When PbNiLa3O8 (Cmcm) is calculated with PBE+U, the magnetic moment is 0.23 μB/atom.
When Co2Pt3Si10 (I4/mmm) (at 6 GPa) is calculated with r²SCAN, the volume strain εV is -3.064 %.
When Ge4Si (Imma) (-1% biaxial strain in the (010) plane) is calculated with GGA-PBE, the theoretical Eg (direct) is 0.259 eV. As measured, Si0.2Ge0.8 (hexagonal (lonsdaleite, 2H) random alloy, P63/mmc) has a band gap of 0.57 eV (nanostructure, 4 K, photoluminescence).
When W2TaTi (P-3m1) (-1% uniaxial strain along [11-20]) is calculated with PET-OMAD-S (machine-learned potential), the energy difference ΔE with respect to the unstrained lattice is 0.699 meV/atom and the uniaxial stress σ (positive in tension) is -1.377 GPa.
When rock salt sodium bromide (Fm-3m) is calculated with rSCAN, the theoretical Eg (direct) is 4.837 eV. As measured, NaBr (Fm-3m) has a band gap of 7.5 eV (NaCl structure, approximate value).
We ran r2SCAN+rVV10 on MnBiS3 (C2/m) and found that its magnetic moment is 0.00 μB/atom.
We ran PBE+D3(BJ) on PtTiTe4 (P2/m) (at 4 GPa) and found that its volume per atom is 23.8 A^3/atom.
We ran GGA-PBEsol on Zr2TiHfO8 (P-42m) and found that its volume per atom is 10.7 A^3/atom.